When Fe2MnSi (Fm-3m) is measured, the volume is 10.92 Å³/atom (diffraction). According to r2SCAN+rVV10, cubic Fe2MnSi in Fm-3m has a volume of 10.7 A^3/atom.
In experiments on Co2Al5 (P63/mmc), the volume is 13.67 Å³/atom (diffraction). According to LAK, Co2Al5 in P63/mmc has a volume of 13.7 A^3/atom.
In the lab, Gd3Ga5O12 (Ia-3d) shows a volume of 11.87 Å³/atom (diffraction). According to PBE+D3, Gd3Ga5O12 in Ia-3d has a volume of 12.0 A^3/atom.
When YCl3 (C2/m) is measured, the volume is 31.05 Å³/atom (diffraction). At the r2SCAN+D3 level, YCl3 in C2/m shows a volume of 30.3 A^3/atom.